With HSE06, we obtain for Na2HgO2 (space group I4/mmm, no. 139) a computed smallest direct gap of 2.99 eV.
Calculations on Tl3In2F7 (space group P1) with HSE06 yield a computed smallest direct gap of 3.80 eV.
Calculations on ferroelectric KDP (potassium dihydrogen phosphate) with HSE06 yield a computed smallest direct gap of 7.42 eV. Measurements on KH2PO4 (tetragonal paraelectric, I-42d) find a band gap of 7.6 eV.
With r²SCAN+rVV10, we obtain for PbGe2S3 (space group Pnma, no. 62) a computed smallest direct gap of 1.48 eV.
With HSE06, we obtain for Zn2BrF3 (space group P21) a computed smallest direct gap of 4.50 eV.
Calculations on Na2S (sodium sulfide) (space group R3m, no. 160) with HSE06 yield a computed smallest direct gap of 3.31 eV.
Calculations on Ba2BiTaO6 (space group C2/m, no. 12) with HSE06 yield a computed smallest direct gap of 3.59 eV, a crystal density of 8.05 g cm⁻³ and a signed distance to the hull of all other phases (positive above) of 24 meV atom⁻¹. In the lab, Ba2BiTaO6 (R-3) shows a band gap of 3.2 eV (film, 40 nm, optical absorption).
With HSE06, we obtain for Sr(HF)2(HF2)F (space group Pcca, no. 54) a computed smallest direct gap of 9.82 eV.